Compound, Symmetry, Method, Result, experiment
Cu4SiS4, Pa-3, r²SCAN, static k value 9.6, -
zinc-blende GaAs, -, "a calculation of effective masses (r2SCAN on HSE06's structure, without spin-orbit coupling)", smallest principal effective mass of holes 0.36 m_0; hole effective mass in the heaviest direction 0.36 m_0; hole density-of-states effective mass 1.24 m_0; vertical energy spacing from the valence band edge to the next band below 0.00 eV; minimum energy spacing between the highest and second-highest valence bands near the band edge 0.00 eV, hole mass = 0.45 m_e (zincblende)
SnGeSe3, Cmc21, r2SCAN+rVV10, volume per atom 28.9 Å³/atom, -
KBa2Au3, P-3m1, GGA-PBE, calculated density 7.77 g/cc; energy above the lowest-energy combination of other phases 41 meV per atom; cohesive energy 2.88 eV/atom; N(E_F) 0.71 per eV per atom, -
MoSBr, F-43m, r²SCAN, E_form -0.92 eV/atom, -
BaSn3, P63/mmc, GGA-PBEsol, electron-phonon-coupling-weighted log-average phonon energy 8.1 meV; clean-limit London penetration depth 49 nm; ξ_clean 490 nm; superconducting gap anisotropy on the Fermi surface 37 %; product λ⟨ω²⟩ of EPC constant and mean square phonon frequency 57 meV², -
GaZnAgS3, Cm, r²SCAN, E_form -0.73 eV/atom, -
LiZn4As3, Ibca, r²SCAN, calculated density 5.33 g/cc; energy above the lowest-energy combination of other phases 56 meV per atom; cohesive energy 2.33 eV/atom; N(E_F) 0.04 per eV per atom, -
Al2MgSe4, R-3m, HSE06+D3, net magnetic moment μ 0.00 μB/atom, -
Cs3AsO4, Fmm2, r²SCAN, volume per atom 23.8 Å³/atom, Cs3AsO4 (Pnma): volume = 23.30 Å³/atom (diffraction)
InHgBSe4, I-4, r²SCAN, calculated E_g 1.22 eV, -
Cu2TeSe, P4mm, r²SCAN, calculated density 6.48 g/cc; cohesive energy 3.27 eV/atom; N(E_F) 0.635 per eV per atom, -
Th2COF2, P-4m2, the Bethe-Salpeter equation (on r2SCAN's bands), E_b^BSE (lowest singlet exciton) 0.465 eV; E(first bright exciton) − E(S_1) 0.000 meV; total oscillator strength f_tot of the first bright exciton 0.87 per nm³; E(S_1) − E(T_1) 70.8 meV, -
AlLaGe, I41md, GGA-PBE, net magnetic moment μ 0.00 μB/atom, -
LaKCs2Cl6, Fm-3m, time-dependent LDA, energy of the dominant peak in the electron energy-loss spectrum from time-dependent DFT 22.5 eV, -
AgBaAsSe6, R3, r2SCAN+rVV10, volume per atom 31.3 Å³/atom, -
Lu5Ge3, P63/mcm, r²SCAN, "transport spin polarization (negative if minority spins dominate) 0.0 %; minimum directional plasma frequency 1.93 eV; highest Drude plasma frequency along any direction 2.17 eV; resistivity × mean free path (ρλ) 38.3 10⁻¹⁶ Ω m²; resistivity × electron MFP, best axis 30.1 10⁻¹⁶ Ω m²; ρλ along the worst axis 44.3 10⁻¹⁶ Ω m²", -
CaC2, Immm, "PBE, from the Fermi surface", ⟨ω_p⟩ 3.84 eV, -
PbGaO(BO3), Pnma, HSE, calculated E_g 4.36 eV, -
RhLi4, I4/mmm, r²SCAN, calculated density 3.04 g/cc; energy above the lowest-energy combination of other phases 292 meV per atom; cohesive energy 2.13 eV/atom; N(E_F) 0.27 per eV per atom, -
Th3Si4H2, P-62m, r²SCAN, calculated density 7.59 g/cc; cohesive energy 5.26 eV/atom; N(E_F) 0.041 per eV per atom, -
CaMgPt2O6, C2/m, r²SCAN, volume per atom 13.1 Å³/atom, -
D019 Co3Mo, -, r²SCAN, E_form 0.10 eV/atom, "formation enthalpy = -21.2 kJ/mol (298 K, solid-electrolyte emf data)"
Bi2IrCoZr2, I-42d, "r2SCAN+rVV10, averaged at 300 K", avg. m_h* 0.60 m_0, -